First-principles data

GW (G₀W₀@PBE) gives orthorhombic Li5PS4Cl2 in Amm2, No. 38 (-1.5% uniaxial strain parallel to [010]) a calculated smallest direct gap of 4.696 eV.
GGA-PBE predicts that monoclinic CoPd in Pm, No. 6 has an electronic density of states near the Fermi level (within about 0.2 eV) of 1.007 states/eV per atom, a spin polarisation near the Fermi level of -72.64 % and a largest local magnetic moment (spin contribution) of 1.921 Bohr magnetons. In the lab, CoPd (phase not stated) shows an ordered moment of 2 μB (for Co, neutron diffraction).
GGA-PBEsol predicts that rhombohedral MgGeN2 in R3m, No. 160 has a calculated band gap Eg of 0.15 eV. Experimentally, MgGeN2 (Pna21) has a band gap of 4.28 eV (film, optical transmittance).
r²SCAN predicts that hexagonal LuPdIn in P-62m, No. 189 (ε_biax = +1% in the (0001) plane) has an average volume per atom of 21.0 Å³ per atom.
PET-OMat-S (machine-learned potential) gives LaB6 in Pm-3m (-1.5% uniaxial strain along [001]) a ΔE vs. the undeformed cell of 3.235 meV per atom and a longitudinal stress in uniaxial tension (+) or compression (−) of -6.965 GPa.
SCAN predicts that hexagonal TaC2 in P6/mmm, No. 191 (using the TaB2 cell parameters) has an electronic density of states near the Fermi level (within about 0.2 eV) of 0.449 states/eV per atom and a Fermi-surface average of vF of 8.442 10⁵ m/s.
SevenNet-l3i5 (machine-learned potential) gives trigonal CaHg2SnO5 in P3m1, No. 156 (remark: doubtful: it includes the strain energy of another functional's geometry) a heat of formation of -0.96 eV atom⁻¹.
SCAN predicts that TaNb2VC2 in Cm (+3.6% uniaxial strain along [100], other dimensions held) has an electronic density of states near the Fermi level (within about 0.2 eV) of 0.301 states/eV per atom.
r²SCAN gives orthorhombic TiPdSi2 in Pmc21, No. 26 (-1.2% uniaxial strain parallel to [001]) a calculated band gap Eg of 0.00 eV.
EAM (force field) predicts that tetragonal Mo2Ag2Cu in I4mm, No. 107 (remark: doubtful: it relaxed to a cell whose proportions differ from the given one's by over 8%; without LO-TO splitting) has a highest Γ-point phonon frequency of 204 cm-1.
PBE+D3 predicts that Sb2S3 in C2/m has a calculated smallest direct gap of 0.775 eV. In experiments on Sb2S3 (Pnma), the smallest direct gap is 1.72 eV (single crystal, direct, optical absorption).
DFT-LDA predicts that Ni3Sn2Bi2 in Cm (-3% biaxial strain in the (010) plane) has an average volume per atom of 17.9 Å³ per atom.
Stillinger-Weber (force field) gives orthorhombic Cd2Zn6SeS5Te2 in Cmm2, No. 35 (ε_biax = +2% in the (001) plane) an average volume per atom of 24.1 Å³ per atom.
TPSS predicts that antiperovskite Cr3GaN (+3% uniaxial strain parallel to [111]) has an electronic density of states near the Fermi level (within about 0.2 eV) of 1.028 states/eV per atom.
GGA-PBEsol gives MgZn3Te4 in Amm2 (+1.5% biaxial strain in the (001) plane, other dimensions held) a ΔE vs. the undeformed cell of 3.180 meV per atom and an average in-plane stress (tensile positive) of 1.486 GPa.
DFT-LDA gives orthorhombic ZnSiN2 (-2% uniaxial strain parallel to [001]) a direction-averaged hole mass mh (harmonic mean) of 1.095 m_e, a ΔE vs. the undeformed cell of 5.527 meV per atom and a longitudinal stress in uniaxial tension (+) or compression (−) of -8.318 GPa.